Formula; Symmetry; Case; Functional; Remark; Result; measured
PbCd2SeTe2; P3m1; at 2 GPa; LDA; -; calculated lowest direct bandgap 0.283 eV; -
Bi2Te3; Fmm2; -; rev-vdW-DF2; -; V/N 35.8 Å³ per atom; Bi2Te3 (R-3m): volume = 33.95 Å³/atom (diffraction)
MnTe; F-43m; +1.5% biaxial strain in the (111) plane; r2SCAN; -; V/N 33.0 Å³ per atom; unstrained MnTe (P63/mmc): volume = 25.70 Å³/atom (300 K, diffraction)
ScCr2AlO6; R3; +0.8% uniaxial strain along [0001]; PBEsol; -; "lattice parameter a 4.989 Å; lattice parameter c 13.65 Å; mass per unit volume 4.603 g cm⁻³; average nearest-neighbour interatomic distance 1.937 Å; shortest bond length from Sc to its first coordination sphere 2.026 Å; longest Sc–X distance (X = first-shell neighbor) 2.191 Å"; -
CaMg5As4; P-3m1; +2% biaxial strain in the (0001) plane, other dimensions held; PBEsol; -; CBM effective mass 0.35 m0; -
CsKInBi; R3m; at 0.5 GPa; AK13; -; hole effective mass mh* harmonically averaged over directions 1.111 m0; -
LaAu5; F-43m; -; SevenNet-0 (machine-learned potential); -; ΔHf -0.53 eV per atom; -
MgSc2O4; Cmce; on the lattice of MgLu2O4; HSE06; doubtful; hole effective mass mh* harmonically averaged over directions 1.164 m0; -
Ga2Al5Sb7; R3m; -; optB88-vdW; -; hole effective mass mh* harmonically averaged over directions 0.123 m0; -
GeSiC3; Imm2; at 5 GPa; r2SCAN; -; "longest Si–X distance (X = first-shell neighbor) 1.897 Å; change in cell volume -2.189 %"; -
Nb3SeS; Cmcm; -; r²SCAN+D3(BJ); -; ΔHf -0.82 eV per atom; -
Zr6GaP2; P-62m; -; SevenNet-0 (machine-learned potential); -; "Hill shear modulus 38.37 GPa; aggregate Young's modulus Y (VRH) 105.0 GPa; stiffness matrix element C11 183.8 GPa; stiffness matrix element C12 119.7 GPa; stiffness matrix element C13 104.9 GPa; stiffness matrix element C33 170.4 GPa"; -